Compound & Space group & System & Method & Remark & Result & expt. \\
\hline
Ca2Mg4SbBi3 & Cm & - & GGA-PBE & - & ⟨dNN⟩ (Sb site, 4-fold coordination) 2.908 Å & - \\
Nb₂Mo₂CP₃ & P3m1, trigonal & - & PET-MAD-S 1.6 (machine-learned potential) & - & K0 199 GPa & - \\
KCl & F-43m, cubic & - & GW (G₀W₀@PBE) & - & computed minimum direct band gap 8.028 eV & KCl (Fm-3m): band gap 8.7 eV (single crystal, direct) \\
MgHgZn₃Te₅ & R3m, rhombohedral & - & PET-MAD-S 1.6 (machine-learned potential) & - & V/N 30.9 Å^3/atom & - \\
Ta₂Nb₂MoC₅ & R-3m, rhombohedral & +3% biaxial strain parallel to (0001), zero out-of-plane strain & r2SCAN meta-GGA & - & density of states within about 0.2 eV of the Fermi energy 0.435 states/eV per atom & - \\
orthorhombic tridymite (SiO₂) & C222₁, orthorhombic & -2.4% (100) biaxial strain & GGA-PBEsol & - & V/N 14.5 Å^3/atom & unstrained SiO2 (C2221): volume 15.08 Å³/atom (diffraction) \\
Cd₂SeTe & R3m, rhombohedral & - & GGA-PBE & without LO-TO splitting & highest phonon wavenumber at q = 0 (without LO–TO splitting) 163 cm-1 & - \\
WMoSi₄ & P4/mmm, tetragonal & -1% uniaxial strain parallel to [110] & GGA-PBEsol & - & V/N 13.2 Å^3/atom & - \\
NiSi2 & Fm-3m & - & GGA-PBE & - & density of states within about 0.2 eV of the Fermi energy 0.304 states/eV per atom; mean Fermi speed 6.854 10⁵ m/s; GH 47.35 GPa; E_Hill 128.1 GPa; C11 181.2 GPa; C12 127.0 GPa & - \\
AgCuCl2 & P3m1 & at 4 GPa & HSEsol & - & computed energy gap 1.94 eV & - \\
zircon-type CaCrO₄ & - & +1.5% biaxial strain parallel to (001), zero out-of-plane strain & revPBE & - & computed energy gap 2.37 eV & - \\
Re₂S₃Se & P3m1, trigonal & - & r2SCAN meta-GGA & - & Fermi-level density of states 0.714 states/eV per atom; electron spin polarization in an energy window around EF 43.66 %; highest spin magnetic moment among all atomic sites 0.624 μB & - \\
In₆P₅As & Pm, monoclinic & +2% (001) biaxial strain & PET-OMAD-S (machine-learned potential) & - & V/N 26.6 Å^3/atom & - \\
ZrSi₂O₆ & C2, monoclinic & - & GGA-PBE & - & density 2.746 g/cm³; mean nearest-neighbour distance 1.669 Å; unit-cell edge length a 9.981 Å; b 5.003 Å; lattice parameter c 5.898 Å; β (conventional cell) 91.87 deg & - \\
FeB-type TiSi & Pnma, orthorhombic & -3.6% uniaxial strain parallel to [010] & PW91 & - & density of states within about 0.2 eV of the Fermi energy 0.358 states/eV per atom & - \\
TlGaBi2 & P4/mmm & - & GGA-PBEsol & - & formation enthalpy 0.06 eV per atom & - \\
NiCu & P-6m2, hexagonal & - & GGA-PBEsol & - & V/N 10.8 Å^3/atom & - \\
GeSi₇ & Amm2, orthorhombic & - & GGA-PBEsol & - & computed minimum direct band gap 0.520 eV & - \\
RuIr & P-6m2, hexagonal & - & GGA-PBEsol & - & V/N 13.7 Å^3/atom & - \\
thiospinel CuIr2S4 & Fd-3m & - & GGA-PBEsol & doubtful & density of states within about 0.4 eV of the Fermi energy 0.499 states/eV per atom & - \\
Cs₂NaAuCl₆ & I4/mmm, tetragonal & -1.2% (110) biaxial strain & GGA-PBEsol & - & effective mass of electrons 1.59 m0 & - \\
ZrSnS₄ & Pc, monoclinic & - & r2SCAN meta-GGA & - & formation enthalpy -0.99 eV per atom & - \\
KLiNb₂O₆ & R32, rhombohedral & P = 16 GPa & GGA-PBEsol & - & computed energy gap 2.12 eV & - \\
RuCoSi2 & P21 & - & GGA-PBEsol & doubtful: the average over energy may be far from the value at the Fermi level itself, and can even change the other way & density of states within about 0.2 eV of the Fermi energy 0.598 states/eV per atom; electron spin polarization in an energy window around EF -12.57 % & - \\
face-centered cubic W & - & - & GGA-PBE & - & density of states within about 0.2 eV of the Fermi energy 1.326 states/eV per atom; mean Fermi speed 4.580 10⁵ m/s & - \\
Na2IrO3 & C2/m & +2.25% uniaxial strain along [100], other dimensions held & SevenNet-l3i5 (machine-learned potential) & - & E(ε) − E(0) 3.105 meV per atom; σ (uniaxial, tension positive) 3.748 GPa & - \\
MgZn₄O₅ & R3m, rhombohedral & -2% (10-10) biaxial strain & GGA-PBEsol & - & directionally averaged hole effective mass (harmonic mean) 0.528 m0; E(ε) − E(0) 5.742 meV per atom; mean biaxial stress (tension positive) -3.692 GPa & - \\
ScFe₄Al₄Sn₄ & Fmm2, orthorhombic & - & GGA-PBE & - & V/N 16.9 Å^3/atom & - \\
Pb₂TiVO₆ & P4/mmm, tetragonal & - & GGA-PBE & - & formation enthalpy -2.03 eV per atom & - \\
TiSn₂S₄Se₂ & P-3m1, trigonal & - & PBE+D3(BJ) & - & V/N 22.2 Å^3/atom & - \\
HfWO₅ & Pmm2, orthorhombic & - & PET-OMat-S (machine-learned potential) & - & V/N 13.5 Å^3/atom & - \\
Y₃GaC & Pm-3m, cubic & - & r2SCAN meta-GGA & - & V/N 22.9 Å^3/atom & - \\